Simulation summary

1. rhombohedral Tl$_2$O (space group R$\bar{3}$m, No. 166), sheet, 4 layers thick: optB86b-vdW VBM depth below vacuum 4.8 eV
2. rutile TiO2 (space group P42/mnm), (100) surface, 11.6 Å film: LDA VBM depth below vacuum 7.9 eV [measured: TiO2 (P42/mnm): ionisation energy = 8 eV ((110) face)]
3. tetragonal Sc$_3$Al$_2$N$_5$ (space group I4/mmm, No. 139), (110) facet, slab thickness = 8.7 Å: optB88-vdW VBM depth below vacuum 3.6 eV
4. orthorhombic Mg$_5$ZnO$_6$ (space group Cmmm, No. 65), (010) facet, slab thickness = 19.0 Å: r2SCAN VBM depth below vacuum 4.4 eV
5. Hf$_3$S$_4$Se$_2$, sheet: PBEsol VBM depth below vacuum 5.8 eV
6. GeSi2N4 (space group P21/m), (010) surface, 4.4 Å film: PBE+D3(BJ) VBM depth below vacuum 5.9 eV
7. trigonal SnSiC$_2$ (space group P3m1, No. 156), (11$\bar{2}$0) facet, slab thickness = 8.4 Å: HSE06@PBE VBM depth below vacuum 5.3 eV
8. SnGe2C3 (space group Imm2), (010) surface, 20.0 Å film, hydrogen-capped: PBEsol VBM depth below vacuum 4.2 eV
9. InAlN2 (space group Pna21), (100) surface, 8.6 Å film: PBEsol VBM depth below vacuum 5.4 eV
10. rhombohedral ZrNCl (space group R$\bar{3}$m, No. 166), sheet, 3 layers thick: vdW-DF-cx VBM depth below vacuum 6.7 eV
11. rhombohedral Cd$_2$SSe (space group R$\bar{3}$m, No. 166), (11$\bar{2}$0) facet, slab thickness = 4.0 Å: PBE VBM depth below vacuum 5.4 eV
12. rock-salt PbTe, (001) facet, slab thickness = 9.7 Å: LAK VBM depth below vacuum 4.5 eV [measured: PbTe (Fm-3m): ionisation energy = 5 eV (photoemission threshold)]